DFT results

## CoPtNi in Imm2, no. 44, -0.75% uniaxial strain along [100]
CHGNet 0.3.0 (machine-learned potential) results
volume: 12.6 Å³/atom

## CsSnIBr2 in P4/mmm, +2% uniaxial strain along [110]
PBE results
calculated band gap: 0.53 eV
experiment: unstrained CsSnIBr2 (alloy, Pm-3m): band gap = 1.65 eV (optical absorption onset)

## Fe2Co3Pt in Cmmm, no. 65
PBE results
net magnetic moment: 1.84 μB/atom

## fcc La in Fm-3m
r2SCAN results
calculated band gap: 0.00 eV
experiment: band gap = 0 eV (fcc, a metal, no gap)

## ordered In0.6Al0.4As0.8P0.2 in R3m, no. 160
MACE-MPA-0 (machine-learned potential) results
elastic constant C44: 21.40 GPa

## Zn5HgSTe5 in Cm, no. 8
GLLB-SC results
hole mass (harmonic mean over directions): 0.240 m_e

## YTiAl2O6 in I-42m
PBE results
volume: 9.8 Å³/atom

## TaWMoN3 in R3, no. 146
PBE results
formation energy: -0.51 eV/atom

## LaMn2Ge2 in I4/mmm, no. 139, spins alternating (001) planes
PBE results
density of states within about 0.4 eV of the Fermi level: 0.606 states/eV per atom
largest spin moment on one atom: 2.440 μB
experiment: LaMn2Ge2 (I4/mmm): ordered moment = 3.13 μB (for Mn, roughly, the total of in-plane spiral and ferromagnetic components, at 28 K, by neutron diffraction, on a powder)

## PbSrSn2O6 in I-42m
MACE-MPA-0 (machine-learned potential) results
volume: 13.8 Å³/atom

## ordered ZnS0.2Te0.8 in R3m, no. 160, -1.2% biaxial strain in the (0001) plane
PBEsol results
strain normal to the (0001) plane: 0.766 %

## Ga2AlP2As in P3m1, no. 156
AM05 results
formation energy: -0.40 eV/atom

## TaGa2 in P6/mmm
PBE results
resistivity times mean free path, ρλ (in the basal plane): 14.04 10⁻¹⁶ Ω m²
resistivity times mean free path, ρλ (along c): 9.740 10⁻¹⁶ Ω m²

## NiAs-type CrSb, spins ferromagnetic
PBEsol results
density of states within about 0.2 eV of the Fermi level: 0.590 states/eV per atom
mean Fermi velocity: 4.400 10⁵ m/s
spin polarisation near the Fermi level: 22.38 %
largest spin moment on one atom: 2.618 μB
Drude plasma energy (mean over directions): 4.299 eV
Drude plasma energy (in the basal plane): 4.296 eV
experiment: CrSb (B8_1 (NiAs type), P63/mmc): ordered moment = 2.7 μB (for Cr, given as 2S, below Neel point, neutron diffraction)

## ordered W0.5Mo0.5SSe, 2D sheet
r2SCAN+D3(BJ)-ATM+SOC results
remark: doubtful: it includes the strain energy of another functional's geometry
formation energy: -0.78 eV/atom

## ReO3-type WO3, -0.5% biaxial strain in the (001) plane
PET-OMat-S (machine-learned potential) results
energy relative to the unstrained cell: 1.417 meV/atom
mean in-plane stress, positive in tension: -3.196 GPa

## Mo3ReS4Te4 in Pm, no. 6, +2.4% biaxial strain in the (001) plane, other dimensions held
r2SCAN+D3(BJ) results
mean distance to the nearest neighbour: 2.533 Å
shortest distance from Re to its first shell of neighbours: 2.445 Å
longest distance from Re to its first shell of neighbours: 2.937 Å

## TiSi2C3 in P3m1, no. 156
PBEsol results
remark: doubtful
hole mass (harmonic mean over directions): 0.914 m_e

## YBiSbO4Br in I4/mmm, no. 139, +0.75% biaxial strain in the (001) plane
PBEsol results
remark: without LO-TO splitting
highest zone-center phonon frequency: 552 cm-1

## B4PN3 in P-43m, no. 215
PBEsol results
mean electron effective mass: 0.35 m_e

## CdSnO2 in P4mm, no. 99
PBE+D3(BJ) results
volume: 16.7 Å³/atom

## Mg2SnTiO6 in P4mm, no. 99
r2SCAN results
remark: doubtful: it includes the strain energy of another functional's geometry
formation energy: -2.49 eV/atom

## YScInN3 in P3m1, no. 156
PET-MAD-S 1.6 (machine-learned potential) results
lowest optical phonon at the zone centre (negative if imaginary): 112.3 cm⁻¹

## Bi5AsSe4Te5 in P3m1, no. 156
r2SCAN+D3(BJ) results
density: 7.410 g/cm³
mean distance to the nearest neighbour: 2.960 Å
lattice constant a: 4.225 Å
lattice constant c: 30.06 Å
mean distance from the As site to its 6 nearest neighbours: 2.884 Å

## CuAu-ordered GaAlN2 in P-4m2, +1% biaxial strain in the (001) plane
MACE-MPA-0+D3(BJ) (machine-learned potential) results
volume: 11.0 Å³/atom

## hexagonal GdCu5, -1% uniaxial strain along [11-20]
PBEsol results
net magnetic moment: 1.21 μB/atom

## Sc3Al2BN6 in C2/m, no. 12
PBEsol results
remark: without LO-TO splitting
highest zone-center phonon frequency: 1301 cm-1

## L10 NiFe in P4/mmm, -0.75% uniaxial strain along [001]
EAM (force field) results
energy relative to the unstrained cell: 0.190 meV/atom
uniaxial stress, positive in tension: -0.765 GPa

## NbTa2C3 in P-3m1, no. 164
r2SCAN results
formation energy: -0.72 eV/atom

## PtNi3Si4 in Pm, -1.5% biaxial strain in the (001) plane
PET-OMat-S (machine-learned potential) results
energy relative to the unstrained cell: 4.841 meV/atom
mean in-plane stress, positive in tension: -4.037 GPa

## InAlO3 in P63/mmc, no. 194
LDA results
volume: 10.7 Å³/atom

## marcasite-type FeP2 in Pnnm, +4.5% biaxial strain in the (001) plane
r2SCAN results
lowest optical phonon at the zone centre (negative if imaginary): 206.0 cm⁻¹